Simulation summary

1. CaNiAgSi2 (I-4m2): HSE12s (remark: without LO-TO splitting) highest-frequency Γ mode without LO–TO splitting 389 cm⁻¹
2. NaIrSe2 (P-3m1): DFT (LDA) average volume per atom 19.9 Å^3/atom
3. BaSrNb2O6 (Fm-3m), under an applied pressure of 10 GPa: AM05 calculated E_gap 0.00 eV
4. Ti3MoGa2 (P2/m): DFT-HSE06 D(E) averaged from about 0.4 eV below to about 0.4 eV above E_F 0.326 states/eV per atom
5. HgZn5S4Te2 (R3), [11-20]–[0001] shear strain: +4.5%: GLLB-SC calculated E_gap 1.26 eV
6. CSi9 (I-4): GFN1-xTB (tight binding) average volume per atom 19.3 Å^3/atom
7. InGa2AlSb4 (Pmm2): PET-MAD-S 1.6 (machine-learned potential) lowest ω_opt(Γ) (< 0 if imaginary) 42.48 cm⁻¹, mean κ_lat (T = 300 K) 15.23 W/(m·K), isotropic average of the lattice thermal conductivity tensor at 300 K in the absence of isotopic disorder 15.38 W/(m·K)
8. TeP2O6F2 (P-3): r2SCAN+D3(BJ) formation energy -2.08 eV per atom
9. gahnite (ZnAl2O4), uniaxial strain ε = -2.25% along [111]: r2SCAN+D3(BJ) strain energy 5.440 meV per atom, stress along the uniaxial loading direction (positive for tension) -8.246 GPa
10. MnO2 (Pnnm): DFT-PBEsol D(E) averaged from about 0.2 eV below to about 0.2 eV above E_F 0.241 states/eV per atom, largest on-site spin moment 2.160 Bohr magnetons [observed: MnO2 (rutile, P42/mnm): ordered moment 2.34 μB (for Mn, neutron scattering)]
11. monoclinic Cu2GeS3, under biaxial strain of +1% in the (010) plane: DFT-r2SCAN lowest ω_opt(Γ) (< 0 if imaginary) 68.10 cm⁻¹
12. TiPtPd2 (P4/mmm): DFT-r2SCAN ρ(300 K) 11.2 uOhm cm
13. fluorite-type CoSi2 (Fm-3m), under biaxial strain of -1% in the (001) plane: DFT-PBEsol D(E) averaged from about 0.2 eV below to about 0.2 eV above E_F 0.341 states/eV per atom, mean Fermi speed 7.476 10⁵ m/s, direction-averaged Drude plasma frequency 6.504 eV, basal-plane Drude plasma energy ħω_p 6.462 eV, ħω_p,c 6.587 eV, orientation-averaged ρλ product 9.172 10⁻¹⁶ Ω m² [observed: unstrained CoSi2 (Fm-3m): plasma energy 5.8 eV (optical)]
14. Mg2VI6 (P-31m): DFT (LDA) largest on-site spin moment 2.628 Bohr magnetons
15. YPd5Sb (P4/mmm): SevenNet-0 (machine-learned potential) bulk modulus B 131 GPa
16. Ga2Al2N3P (Cmm2): DFT-r2SCAN formation energy -0.75 eV per atom
17. MgAg2GeSe4 (I-42m): MACE-MPA-0 (machine-learned potential) average volume per atom 26.8 Å^3/atom
18. Mn3SnGe2 (P6/mmm): HSE12s (remark: doubtful: it relaxed to a cell whose proportions differ from the given one's by over 8%) average volume per atom 21.0 Å^3/atom
19. Cu2ZnSnS4 (P-42m), -3.6% biaxial strain in the (001) plane: DFT (LDA) calculated E_gap 0.00 eV
20. Ca2Pd3Ga (R-3m): DFT-HSE06 formation energy -0.90 eV per atom
21. LaAgSeS (P3m1): HSEsol bulk modulus B 58 GPa
22. Ti3Cu2 (I4/mmm): HSE03 lowest ω_opt(Γ) (< 0 if imaginary) 154.2 cm⁻¹
23. Si2CSn (Fmm2), +3% biaxial strain parallel to (010), zero out-of-plane strain: PET-OMAD-S (machine-learned potential) strain energy 24.13 meV per atom, half-trace of the in-plane stress tensor (compression negative) 6.433 GPa
24. BeZn2S3 (P3m1): SevenNet-l3i5 (machine-learned potential) shear modulus (VRH average) 34.84 GPa, aggregate Young's modulus Y (VRH) 90.93 GPa, elastic constant C11 129.8 GPa, elastic constant C12 54.38 GPa, elastic constant C13 44.85 GPa, elastic constant C33 151.9 GPa